First-principles data

formula & space group & system & experiment & method & theoretical band gap [eV] \\
\hline
silver(I) arsenate (Ag$_3$AsO$_4$) & P-43n & (001) in-plane biaxial strain of +3% & unstrained Ag3AsO4 (P-43n): band gap 1.55 eV (powder, diffuse reflectance) & PBEsol & 0.00 \\
VWNbO$_9$ & P3m1 & - & - & HSE06 & 0.00 \\